With HSE06+D3, we obtain for a sheet of ScSeCl [Pmmn] (1 layer) a calculated minimum direct energy gap of 2.560 eV and a directionally averaged hole effective mass (harmonic mean) of 0.355 mₑ.
With BEEF-vdW, we obtain for a (100)-oriented Cd2OSe surface [Cmc21] (9.3 Å thin film) a calculated minimum direct energy gap of 0.764 eV.
Calculations on titanium(II) chloride [C2/m] with r2SCAN+D3(BJ) yield a calculated minimum direct energy gap of 0.347 eV.
With SCAN+rVV10, we obtain for a (100)-oriented ordered Mg0.5Hg0.5Te surface [Pmn21] (4.6 Å thin film) a calculated minimum direct energy gap of 2.087 eV.
Calculations on the (100) surface of Zn3Sb2 [P-1] (16.9 Å film) with HSE06 yield a calculated minimum direct energy gap of 0.870 eV.
With LDA, we obtain for a (001)-oriented scheelite-type barium tungsten oxide surface (9.4 Å thin film) a calculated minimum direct energy gap of 4.428 eV.
With TASK, we obtain for Hf2PtSe4Te2 [Cm] a calculated minimum direct energy gap of 0.956 eV.
Calculations on Mg2Al2Se3Te2 [P-3m1] with LDA yield a calculated minimum direct energy gap of 2.107 eV.
With r²SCAN, we obtain for the (100) surface of Ag3AsS4 [I-42m] (5.6 Å film) a calculated minimum direct energy gap of 1.952 eV.
With HSEsol, we obtain for a (110)-oriented Pb2Sn4S3Se3 surface [P2/m] (3.6 Å thin film) a calculated minimum direct energy gap of 1.013 eV.
Experiment gives In0.5Al0.5N (alloy, wurtzite, P63mc) an optical gap of 2.56 eV (film, sputtered on sapphire, degenerate n-type 10^20-10^21 cm-3, Burstein-Moss shifted). With HSE06, we obtain for a (010)-oriented ordered In0.5Al0.5N surface [Pna21] (13.3 Å thin film) a calculated minimum direct energy gap of 2.506 eV.
Calculations on a (010)-oriented SnBiSe3 surface [P21/m] (4.0 Å thin film) with PBEsol (remark: doubtful: the gap is so narrow that the bands may be crossed or inverted) yield a calculated minimum direct energy gap of 0.144 eV.
With HISS, we obtain for UBi2O6 [P-3m1] a calculated minimum direct energy gap of 3.926 eV.
Calculations on GeSi3C [R-3m] with HISS (remark: doubtful) yield a calculated minimum direct energy gap of 0.253 eV.
Calculations on ordered AgCl0.5Br0.5 [I-42d] with HSEsol yield a calculated minimum direct energy gap of 2.394 eV.
With HSE12s, we obtain for a (11-20)-oriented KCuSe surface [P63/mmc] (6.2 Å thin film) a calculated minimum direct energy gap of 2.692 eV.
Calculations on CsKAgSb [Ama2] with HISS yield a calculated minimum direct energy gap of 1.997 eV.
With HSE06, we obtain for the (010) surface of GaAlPSb [Cm] (6.1 Å film) a calculated minimum direct energy gap of 1.353 eV.
With PBEsol, we obtain for a (010)-oriented SrLaCuTe3 surface [P21/m] (8.7 Å thin film) a calculated minimum direct energy gap of 1.256 eV.
With N12, we obtain for a (11-20)-oriented MgCdSTe surface [R3m] (10.8 Å thin film) a calculated minimum direct energy gap of 1.518 eV.
Calculations on a (10-10)-oriented Sr2CdO3 surface [P-3m1] (15.4 Å thin film) with HSE06 (remark: doubtful: the cells may differ in a second way, such as a distortion that only some of them made, so their differences needn't come from the stated change) yield a calculated minimum direct energy gap of 2.515 eV.
In the lab, Cu2ZnGeS2Se2 (alloy, I-4) shows a band gap of 1.69 eV (film, external quantum efficiency edge). With HSE12s, we obtain for a (010)-oriented Cu2ZnGeS2Se2 surface [Pmn21] (13.2 Å thin film) a calculated minimum direct energy gap of 1.980 eV.
Calculations on a (11-20)-oriented HgGa4As4S surface [R3m] (8.0 Å thin film) with HSEsol yield a calculated minimum direct energy gap of 1.931 eV.
With PBEsol, we obtain for a (100)-oriented K2LiScCl6 surface [I4/m] (3.4 Å thin film) a calculated minimum direct energy gap of 2.313 eV.
Calculations on the (11-20) surface of InAlAs2 [P3m1] (4.1 Å film) with GW (G₀W₀@r2SCAN) yield a calculated minimum direct energy gap of 3.382 eV.
Calculations on the (11-20) surface of InGaPSb [P3m1] (4.2 Å film) with r2SCAN+D3(BJ) yield a calculated minimum direct energy gap of 1.721 eV.
With HSE06, we obtain for the (010) surface of Sr2SbSnP [P21/m] (17.6 Å film) a calculated minimum direct energy gap of 0.772 eV.
With mBEEF, we obtain for a (110)-oriented YMoN3 surface [P21/m] (11.9 Å thin film) a calculated minimum direct energy gap of 1.709 eV.
With HISS, we obtain for HfWTi2O8 [Cmmm] (remark: doubtful) a calculated minimum direct energy gap of 0.579 eV.
Calculations on a (10-10)-oriented Pb2CdTe3 surface [P-3m1] (11.6 Å thin film) with r²SCAN yield a calculated minimum direct energy gap of 0.999 eV.
Calculations on a (10-10)-oriented K2Mg2Si2O7 surface [P-31m] (13.2 Å thin film) with SOGGA yield a calculated minimum direct energy gap of 3.324 eV.
Experimentally, bulk ZrSe2 (P-3m1) has a smallest direct gap of 1.61 eV. With HSE03, we obtain for a sheet of zirconium(IV) selenide [P-6m2] (2 layers thick) a calculated minimum direct energy gap of 1.620 eV.